Computed values

According to DFT-HSE06, γ-NaAlO<sub>2</sub> has a calculated electronic band gap of 5.53 eV. According to DFT-HSE06, Ba<sub>2</sub>TaV<sub>3</sub>O<sub>3</sub>F<sub>18</sub> in R32 (treated as non-magnetic) has a calculated electronic band gap of 5.85 eV. At the r2SCAN+U+rVV10 level, Mg2HfSnO6 in R3 shows a calculated electronic band gap of 4.68 eV. Measurements on V2O5 (Pmmn) find a band gap of 2.34 eV. According to DFT-HSE06, V<sub>2</sub>O<sub>5</sub> in Cmm2 has a calculated electronic band gap of 3.09 eV. According to DFT-r2SCAN, simple cubic BaBiO<sub>3</sub> has a calculated electronic band gap of 0.00 eV. According to r2SCAN+U, HfTi2O5 in Cc has a calculated electronic band gap of 1.06 eV. When Nb3Si (A15, Pm-3n) is measured, the band gap is 0 eV (a metal, no gap). According to DFT-r2SCAN, A15 Nb3Si in Pm-3n (no spin) has a calculated electronic band gap of 0.00 eV. According to DFT-r2SCAN, Mn<sub>3</sub>MoN<sub>4</sub> in P-43m has a calculated electronic band gap of 0.57 eV. According to DFT-HSE06, K<sub>2</sub>Cd<sub>4</sub>MnO<sub>4</sub>(ClO<sub>4</sub>)(OH)<sub>8</sub> in P2<sub>1</sub> has a calculated electronic band gap of 1.83 eV. According to DFT-r2SCAN, ScNi2Pd4 in P21/m has a calculated electronic band gap of 0.00 eV. In the lab, Ca2Si (Pnma) shows a band gap of 0.9 eV (298 K). At the DFT-HSE06 level, Ca<sub>2</sub>Si in Pbcm shows a calculated electronic band gap of 0.67 eV. According to DFT-PBEsol, Ti<sub>5</sub>MoAl<sub>2</sub> in P-4m2 has a calculated electronic band gap of 0.00 eV. At the DFT-HSE06 level, Cs<sub>2</sub>Ag<sub>2</sub>CdAs<sub>2</sub> in C2/m shows a calculated electronic band gap of 2.24 eV. At the DFT-r2SCAN level, Ni8Pt in I4/mmm shows a calculated electronic band gap of 0.00 eV. Experiment gives CaMo6S8 (R-3) a band gap of 0 eV (Chevrel phase, a metal, no gap). According to DFT-r2SCAN, CaMo6S8 in R-3 has a calculated electronic band gap of 0.00 eV. According to DFT-HSE06, ilmenite-type ZnSiO3 in R-3 has a calculated electronic band gap of 5.94 eV. At the DFT-r2SCAN level, Ti8Fe16AlSi7 in Fm-3m shows a calculated electronic band gap of 0.00 eV. At the DFT-HSE06 level, Cs<sub>2</sub>MgGe<sub>4</sub> in Cmcm shows a calculated electronic band gap of 1.70 eV. At the DFT-r2SCAN level, Ta<sub>2</sub>Fe<sub>3</sub>Co in R-3m shows a calculated electronic band gap of 0.00 eV. Experimentally, CuSiO3 (dehydrated dioptase, R-3) has a band gap of 3.52 eV (powder, 300 K, UV-VIS reflectance). According to DFT-HSE06, CuSiO<sub>3</sub> in Pmma has a calculated electronic band gap of 3.80 eV. At the DFT-r2SCAN level, PbPd<sub>2</sub>TiO<sub>5</sub> in Cmmm shows a calculated electronic band gap of 0.44 eV. At the DFT-r2SCAN level, Sr<sub>3</sub>Al<sub>2</sub>As<sub>4</sub> in C2/c shows a calculated electronic band gap of 1.54 eV. As measured, Fe2O3 (phase not stated) has a band gap of 2.2 eV (bulk). According to DFT-HSE06, Fe<sub>2</sub>O<sub>3</sub> in Cmc2<sub>1</sub> has a calculated electronic band gap of 4.16 eV. At the G0W0 with spin-orbit coupling level, AcInSe<sub>2</sub> in I4<sub>1</sub>/amd shows a calculated electronic band gap of 1.14 eV. At the DFT-HSE06 level, K<sub>2</sub>La<sub>4</sub>Al<sub>3</sub>Ta<sub>2</sub>WO<sub>18</sub> in P-3 shows a calculated electronic band gap of 1.45 eV. As measured, Bi2Se3 (R-3m) has a band gap of 0.3 eV (298 K). At the r2SCAN+D4 level, Bi<sub>2</sub>Se<sub>3</sub> in C2/m shows a calculated electronic band gap of 1.30 eV. According to DFT-HSE06, Nd<sub>2</sub>Fe<sub>2</sub>O<sub>3</sub>Se<sub>2</sub> in I4/mmm (remark: 4f levels left out) has a calculated electronic band gap of 2.97 eV. According to DFT-r2SCAN, ordered Sn<sub>0.25</sub>Si<sub>0.75</sub> in P2/m has a calculated electronic band gap of 0.00 eV. According to DFT-r2SCAN, Ta<sub>2</sub>Zn<sub>4</sub>N in P312 has a calculated electronic band gap of 0.00 eV. At the DFT-HSE06 level, TlCoO<sub>2</sub> in Cmc2<sub>1</sub> shows a calculated electronic band gap of 2.40 eV. According to DFT-HSE06, Cd<sub>7</sub>CoCr<sub>22</sub>S<sub>40</sub> in Cm has a calculated electronic band gap of 1.16 eV. At the r2SCAN+rVV10 level, RhZrTe<sub>4</sub> in P2<sub>1</sub>/m shows a calculated electronic band gap of 0.00 eV.